Calculated properties

tetragonal O9Pb3SiTi2 (P4/mmm, #123) (pressurized to 5 GPa) was studied in DFT-PBEsol, where its calculated VBM–CBM gap equals 1.10 eV.
K2NiF4-type Ba2O4Zr was studied in HSE06@PBE, where its calculated VBM–CBM gap equals 4.97 eV.
monoclinic AlGaO8Sc2Si (Cm, #8) (+2% equibiaxial strain in (010)) was studied in PBE0, where its calculated VBM–CBM gap equals 5.97 eV.
Within DFT-HSE06, trigonal AlN3ScY (P3m1, #156) (-2.4% equibiaxial strain in (10-10)) is found to have a calculated VBM–CBM gap of 1.21 eV.
Experiment gives unstrained Ag8Se6Sn (β', Pmn21) an optical gap of 0.83 eV (295 K, absorption edge). orthorhombic Ag8Se6Sn (Pmn21, #31) (+5.4% shear, axes [010] and [001]) was studied in DFT-HSE06 (remark: doubtful: the step to a band edge, which was taken from another method's bands, may not hold here), where its calculated VBM–CBM gap equals 0.61 eV.
Experimentally, Ga3InN4 (alloy, P63mc) has a band gap of 2.55 eV (film, 105 nm, 295 K, optical transmission). trigonal Ga3InN4 (P3m1, #156) (using the InAl3N4 cell parameters) was studied in DFT-r2SCAN, where its calculated VBM–CBM gap equals 1.34 eV.
trigonal As5In6P (P3m1, #156) (-2.4% equibiaxial strain in (0001)) was studied in DFT-HSE06, where its calculated VBM–CBM gap equals 0.56 eV.
hexagonal InN2Sc (P-6m2, #187) was studied in r2SCANh, where its calculated VBM–CBM gap equals 1.29 eV.
ZnSiN2 (R3m) (+1.6% biaxial strain in the (0001) plane) was studied in r2SCAN+rVV10, where its calculated VBM–CBM gap equals 0.89 eV.
HgZn5Te6 (Cm) (-2% biaxial strain in the (100) plane) was studied in DFT (LDA), where its calculated VBM–CBM gap equals 0.81 eV.
Within DFT-r2SCAN, orthorhombic Hf2O6RbSc (Amm2, #38) (pressurized to 5 GPa) is found to have a calculated VBM–CBM gap of 3.96 eV.
hexagonal CuInPd2 (P-6m2, #187) was studied in DFT-PBEsol, where its calculated VBM–CBM gap equals 0.00 eV.
In experiments on CaRuO3 (Pnma), the band gap is 0 eV (a metal, no gap). Within DFT-PBE, orthorhombic CaRuO3 (calcium ruthenium trioxide) (Cmcm, #63) is found to have a calculated VBM–CBM gap of 0.00 eV.
As measured, unstrained SiSe2 (phase not stated) has a band gap of 2.4 eV. trigonal SiSe2 (silicon(IV) selenide) (P3121, #152) (-0.5% equibiaxial strain in (0001)) was studied in RPBE, where its calculated VBM–CBM gap equals 1.84 eV.
Within PBEsol+D3(BJ), orthorhombic As3Ga2In (Imm2, #44) is found to have a calculated VBM–CBM gap of 0.00 eV.
Within DFT-HSE06, rhombohedral H2MoO6Sn (R-3, #148) is found to have a calculated VBM–CBM gap of 2.82 eV.
rhombohedral C2HfN3Nb4 (R3m, #160) (+1.6% equibiaxial strain in (0001)) was studied in DFT-PBEsol, where its calculated VBM–CBM gap equals 0.00 eV.
Within GW (G0W0@PBEsol), InGa2AlAs4 (Pm) is found to have a calculated VBM–CBM gap of 1.16 eV.
Within HSE06@PBE, tetragonal BaCaHf2O6 (P4/mmm, #123) is found to have a calculated VBM–CBM gap of 5.39 eV.
In the lab, unstrained ZnSe (wurtzite, P63mc) shows a band gap of 2.8 eV (0 K, direct). Within DFT-PBEsol, wurtzite ZnSe (P63mc) (+1% uniaxial strain along [0001], other dimensions held) is found to have a calculated VBM–CBM gap of 1.21 eV.
Within DFT-r2SCAN, trigonal MoS8TaW2 (P3m1, #156) (uniaxially strained by +3% along [1-100]) is found to have a calculated VBM–CBM gap of 0.00 eV.
In experiments on unstrained ZnS (4H, P63mc), the band gap is 3.85 eV. Within HSE03, 4H-zinc monosulfide (+1.6% biaxial strain parallel to (0001), zero out-of-plane strain) is found to have a calculated VBM–CBM gap of 3.12 eV.
Within DFT-PBEsol, monoclinic Ge2HfTi (P21/m, #11) (using the HfTiSi2 cell parameters) is found to have a calculated VBM–CBM gap of 0.00 eV.
Experiment gives Cd0.5Zn0.5S0.5Se0.5 (wurtzite, P63mc) a band gap of 2.43 eV (film, 300 K, optical transmission). Within PBE+D3(BJ), trigonal CdSSeZn (P3m1, #156) is found to have a calculated VBM–CBM gap of 1.21 eV.